Simulation summary

wadsleyite (Mg<sub>2</sub>SiO<sub>4</sub>) in Imma was studied in rigid-ion Morse (force field), where its mean atomic volume equals 9.9 Å3/atom. In the lab, it shows a volume of 9.63 Å³/atom (diffraction). Within N12, MoTaTi<sub>4</sub>Zr<sub>2</sub>Ge<sub>4</sub> in I4mm is found to have an enthalpy of formation of -0.68 eV/atom. Within MS2, AgCo<sub>2</sub>Mg<sub>6</sub> in P-3m1 (remark: doubtful: it includes the strain energy of another functional's geometry) is found to have an enthalpy of formation of 0.03 eV/atom. Ni3Pt4Cu in P4/mmm was studied in DFT-HSE06, where its D(E) averaged from about 0.2 eV below to about 0.2 eV above E<sub>F</sub> equals 0.337 states/eV per atom, its spin polarisation near the Fermi level equals -29.89 % and its maximum local spin moment equals 1.340 μB. Hf<sub>4</sub>SiC<sub>3</sub> in P6<sub>3</sub>/mmc was studied in PET-OMAD-S (machine-learned potential), where its Voigt–Reuss–Hill shear modulus equals 126.2 GPa, its polycrystalline Young's modulus (Hill) equals 309.2 GPa, its stiffness matrix element C11 equals 335.2 GPa, its stiffness matrix element C12 equals 103.6 GPa, its stiffness matrix element C13 equals 121.5 GPa and its stiffness matrix element C33 equals 322.1 GPa. Within DFT-PBEsol, TlAgNa<sub>2</sub>F<sub>6</sub> in R3 (at 5 GPa) is found to have a mean atomic volume of 13.6 Å3/atom. Within DFT-HSE06, Pd<sub>8</sub>Hf in I4/mmm (remark: doubtful: it includes the strain energy of another functional's geometry) is found to have an enthalpy of formation of -0.56 eV/atom. mu-Co<sub>7</sub>Nb<sub>6</sub> (at 15 GPa) was studied in DFT-r2SCAN, where its mean atomic volume equals 12.7 Å3/atom.